In experiments on unstrained SrO (Fm-3m), the volume is 17.19 Å³/atom (298 K, diffraction). PBEsol predicts that rock-salt strontium oxide (biaxial ε∥ = +1.2%, (110) plane) has a V/N of 17.2 Å3/atom.